{"compound": "tetragonal LiCa2NTe", "space_group": "P4/mmm", "method": "PET-MAD-S 1.6+D3(BJ) (machine-learned potential)", "bulk modulus [GPa]": 58}
{"compound": "rhombohedral perovskite LaAlO3", "system": "+0.75% shear strain between [1-100] and [11-20]", "method": "TASK", "remark": "doubtful: the cell may not be fully relaxed", "computed bandgap energy [eV]": 5.10, "lab value": "unstrained LaAlO3 (perovskite, R-3c): band gap = 5.6 eV"}
{"compound": "tetragonal BaMgSnSe4", "space_group": "P4/nbm", "system": "on the lattice of BaMgTiSe4", "method": "r2SCAN meta-GGA", "lowest optical phonon frequency at Γ (imaginary shown as negative) [cm-1]": 34.71, "⟨ε_∞⟩": 4.894, "long-wavelength refractive index n_∞ averaged over polarisation directions": 2.212, "extraordinary minus ordinary refractive index": 0.056}
{"compound": "tetragonal MnRu3Sn8", "space_group": "P422", "method": "MS2", "net spin moment [μB per atom]": 0.33}
{"compound": "tetragonal FePtAl2", "space_group": "P4/mmm", "method": "r2SCAN meta-GGA", "atomic volume [Å^3/atom]": 12.8}
{"compound": "hexagonal Mn3Pt", "space_group": "P6_3/mmc", "method": "r2SCAN meta-GGA", "remark": "doubtful: a missing or small moment may come from starting with too little spin, or none", "formation energy [eV/atom]": 0.14}
{"compound": "rhombohedral Mg2Zn3Se4Te", "space_group": "R3m", "method": "SevenNet-l3i5 (machine-learned potential)", "bulk modulus [GPa]": 47}
{"compound": "orthorhombic ordered AgBr0.25Cl0.75", "space_group": "Amm2", "method": "DFT (PBEsol)", "remark": "doubtful", "⟨ε_∞⟩": 4.166, "long-wavelength refractive index n_∞ averaged over polarisation directions": 2.041}
{"compound": "Ga2SbS", "space_group": "C2/m", "method": "HISS", "mean density of states in a window of roughly ±0.4 eV centred on E_F [states/eV per atom]": 0.292}
{"compound": "cubic In4SbN3", "space_group": "P-43m", "method": "DFT-LDA", "computed bandgap energy [eV]": 0.00}
{"compound": "rhombohedral Cd3Hg2Se2Te3", "space_group": "R3m", "method": "HISS", "computed bandgap energy [eV]": 0.79}
{"compound": "cubic OsGe", "space_group": "P2_13", "method": "DFT (PBEsol)", "formation energy [eV/atom]": 0.08}
{"compound": "VClBr3", "space_group": "Pmn21", "system": "at 2 GPa", "method": "sX-LDA", "net spin moment [μB per atom]": 0.20}
{"compound": "trigonal KInO2", "space_group": "P-3m1", "method": "MGGAC", "conduction-band effective mass [m₀]": 0.34}
{"compound": "tetragonal MoNi2Cu", "space_group": "P4/mmm", "method": "MS-B86bl", "formation energy [eV/atom]": 0.01}
{"compound": "tetragonal GaAl2N3", "space_group": "P4/nmm", "system": "at 5 GPa", "method": "HSE06 hybrid DFT", "computed min. direct gap [eV]": 4.042, "lab value": "GaAl2N3 (alloy, P63mc): band gap = 4.87 eV (film, optical transmittance and reflectance)"}